Simulation summary

MACE-MPA-0 (machine-learned potential) gives hexagonal ordered W0.25Mo0.75Ni (space group P-6m2) a modulus of rigidity (Hill average) of 43.07 GPa, a polycrystalline Young's modulus (Hill) of 122.7 GPa, an elastic stiffness constant C11 of 336.2 GPa, an elastic stiffness constant C12 of 296.6 GPa, an elastic stiffness constant C13 of 194.6 GPa and an elastic stiffness constant C33 of 409.2 GPa.

In experiments on GaAs (F-43m), the shear modulus is 46.6 GPa, the Young's modulus is 119 GPa (single crystal), the C11 is 118.8 GPa (single crystal, 300 K), the C12 is 53 GPa, the C44 is 59.4 GPa (zinc blende) and the Poisson's ratio is 0.244 (isotropic average of measured elastic constants). PET-MAD-S 1.6 (machine-learned potential) gives zinc blende GaAs a modulus of rigidity (Hill average) of 40.76 GPa, a polycrystalline Young's modulus (Hill) of 100.5 GPa, an elastic stiffness constant C11 of 100.5 GPa, an elastic stiffness constant C12 of 43.85 GPa, an elastic stiffness constant C44 of 52.00 GPa and a ν_VRH of 0.233.